DFT results

Task: estimate the r2SCAN result for ScF3 (P6/mmm).
Answer: mass density 2.37 g cm⁻³, energy above the lowest-energy combination of other phases 9 meV per atom and cohesive energy E_c 5.91 eV/atom
Experiment gives ScF3 (Pm-3m) a density of 2.5 g/cm³ and a cohesive energy of 5.86 eV per atom (heats of formation).

Task: estimate the r2SCAN result for Sc6Ni5Ru (Cmmm, No. 65).
Answer: bulk modulus K 122 GPa

Q: What does r2SCANh give for Zn16InAl15O16N16 (Cm) (no spin)?
A: The formation energy per atom is -1.66 eV/atom.

Task: estimate the G₀W₀@r2SCAN (with r2SCAN's spin-orbit coupling added) result for ZnIn2GeN4 (I-42m, No. 121).
Answer: theoretical smallest direct gap from G0W0 with spin-orbit coupling 1.52 eV and theoretical difference between the direct and fundamental band gaps (G0W0+SOC) 0.00 eV

Task: estimate the r2SCAN result for Sr7ZrSi6O21 (R-3).
Answer: electronic dielectric permittivity ε_el (r2SCAN meta-GGA) 2.88

Q: What does the study of adsorption in HSE06 (starting from r2SCAN's structures) give for Pb2Te3O8(100) surface (Cmcm, No. 63)?
A: The E_ads of OH (HSE06) is 2.39 eV.

Q: What does r2SCAN+U give for the point defect Zn_i in La18Ni12O41 (Cm, No. 8) (remark: may include the filling of a band)?
A: The interstitial zinc binding energy is -1.12 eV and the insertion voltage for a single Zn atom is -0.56 V.

Q: What does r2SCAN give for MgRh6Si4 (P-6m2)?
A: The mass density is 8.12 g cm⁻³, the energy above the lowest-energy combination of other phases is -12 meV per atom, the cohesive energy E_c is 5.67 eV/atom and the DOS at the Fermi level is 0.33 per eV per atom.

Q: What does r2SCAN+rVV10 give for CsThSe2 (P63/mmc, No. 194)?
A: The V/N is 33.2 Å^3/atom.

Task: estimate the r2SCAN result for TiRe(211) surface (Pm-3m, No. 221).
Answer: specific surface energy 3.10 J/m²

Task: estimate the G₀W₀@r2SCAN (with r2SCAN's spin-orbit coupling added) result for Zn2SnGeP4 (I-4, No. 82).
Answer: theoretical smallest direct gap from G0W0 with spin-orbit coupling 2.05 eV and theoretical difference between the direct and fundamental band gaps (G0W0+SOC) 0.12 eV

Task: estimate the r2SCAN result for TaSiAs (P4/nmm, No. 129).
Answer: formation energy per atom -0.55 eV/atom

Q: What does r2SCAN+rVV10 give for MgAl2Te4 (I-4, No. 82)?
A: The formation energy per atom is -0.69 eV/atom.

Q: What does r2SCAN give for ZrCo3Ga2 (P-3m1, No. 164)?
A: The bulk modulus K is 156 GPa.

Q: What does r2SCAN give for Al4C2SeS(112) surface (I-4, No. 82) (remark: may be polar)?
A: The specific surface energy is 2.01 J/m².

Task: estimate the an optimally tuned hybrid (PBE-based, with a spin-orbit correction) result for Mg3WN4 (Pmn21, No. 31).
Answer: theoretical difference between the minimum direct gap and the fundamental gap with the optimally tuned hybrid functional 0.11 eV

Q: What does r2SCAN give for the (010) surface of AgAlTeS (Cc)?
A: The specific surface energy is 0.35 J/m².

Task: estimate the RPBE result for the (111) surface of HoThCo4 (Pmmm).
Answer: E_ads(C) from RPBE 1.847 eV, RPBE adsorption energy of CH3 0.35 eV and ΔE(*C) − ΔE(*CH3) (GGA-RPBE) 1.50 eV

Q: What does r2SCAN give for the (20-21) surface of WN2 (P6422)?
A: The specific surface energy is 1.45 J/m².

Task: estimate the r2SCAN result for the point defect B_i in YZr2N3 (I4/mmm, No. 139).
Answer: interstitial boron binding energy -3.41 eV, ΔV_rel(B_i) 14.9 Å3 and ΔM_tot of the cell on adding one B atom 0.00 μ_B

Task: estimate the r2SCAN result for AlSbO4 (C2/m, No. 12).
Answer: mass density 5.01 g cm⁻³, energy above the lowest-energy combination of other phases 125 meV per atom and cohesive energy E_c 5.11 eV/atom

Q: What does r2SCAN+rVV10 give for InNbTeO5(TeO3) (Pca21)?
A: The V/N is 13.1 Å^3/atom.
Measurements on it find a volume of 13.19 Å³/atom (298 K, diffraction).

Task: estimate the r2SCAN result for the point defect B_i in LaNi2ZnAl4 (Immm, No. 71).
Answer: interstitial boron binding energy -1.07 eV, ΔV_rel(B_i) 10.7 Å3 and ΔM_tot of the cell on adding one B atom 0.00 μ_B

Task: estimate the r2SCAN result for CrSe2 (P-3m1).
Answer: total magnetic moment per atom 0.77 μB per atom